rhombohedral SnP2S6 (space group R3) by vdW-DF3-opt2 → mean atomic volume 22.3 Å³ per atom
tetragonal Cr5B3 (space group I4/mcm) by revPBE → mean atomic volume 9.3 Å³ per atom; vs experiment: volume 9.18 Å³/atom (diffraction)
InSb (indium antimonide) by r2SCAN+rVV10 → mean atomic volume 34.7 Å³ per atom; vs experiment: volume 34.12 Å³/atom (diffraction)
monoclinic AgAuTe4 (space group P2/c) by B3LYP → aggregate shear modulus 12.4 GPa, isotropic modulus of elasticity E 30.9 GPa, effective isotropic Poisson ratio 0.243, stiffness matrix element C11 45.9 GPa, stiffness matrix element C12 13.2 GPa, stiffness matrix element C13 16.2 GPa
Pt2Si (space group I4/mmm) by revPBE+D3 → mean atomic volume 15.0 Å³ per atom; vs experiment: volume 15.49 Å³/atom (diffraction)
type-a potassium copper fluoride by r2SCAN0 (remark: in its own antiferromagnetic order) → net magnetization 0.00 μ_B/atom
orthorhombic TlTaS3 (space group Pnma) by r²SCAN → enthalpy of formation -0.97 eV/atom
hexagonal Cs2W3O9(TeO3) (space group P63) by B3LYP → stiffness matrix element C33 39.5 GPa, stiffness matrix element C44 12.4 GPa, stiffness matrix element C66 37.1 GPa
B2 RuGa (space group Pm-3m) by RPBE → enthalpy of formation -0.26 eV/atom; vs experiment: formation enthalpy -70.8 kJ/mol, or -0.367 eV per atom (give or take 0.024, by direct synthesis calorimetry)
alpha-molybdenum trioxide by RPBE (remark: it relaxed far from the starting structure) → mean atomic volume 16.8 Å³ per atom; vs experiment: volume 12.68 Å³/atom (293 K, diffraction)
Zn2GeO4 (space group R-3), on the r2SCAN structure by r2SCAN with independent particles and HSE06's gap, where absorption reaches 1 per μm → theoretical optical (excitonic) gap 4.12 eV; vs experiment: band gap 4.68 eV
rock-salt ytterbium monosulfide by LDA → stiffness matrix element C33 221 GPa, stiffness matrix element C44 43.6 GPa, stiffness matrix element C66 43.6 GPa
trigonal Pd3P2S8 (palladium thiophosphate) (space group P-3m1) by vdW-DF-cx → unit-cell parameter a 6.820 Å, c-axis length 7.258 Å; vs experiment: a = 6.836, c = 7.239 Å (trigonal, single crystal)
marcasite-type osmium diphosphide by r2SCAN-L → unit-cell parameter a 5.115 Å, cell parameter along the b axis 5.929 Å, c-axis length 2.960 Å; vs experiment: a = 5.101, b = 5.902, c = 2.918 Å (diffraction, on the paper's own axes)
rock-salt europium sulfide (space group Fm-3m) by PBEsol, Reuss's bound at 300 K, on the crystal relaxed again in that → bulk modulus B 58 GPa; vs experiment: bulk modulus 61.5 GPa (NaCl-type (B1), X-ray diffraction under pressure)
scheelite-type calcium tungstate by SCAN → mean atomic volume 12.9 Å³ per atom; vs experiment: volume 13.03 Å³/atom (diffraction)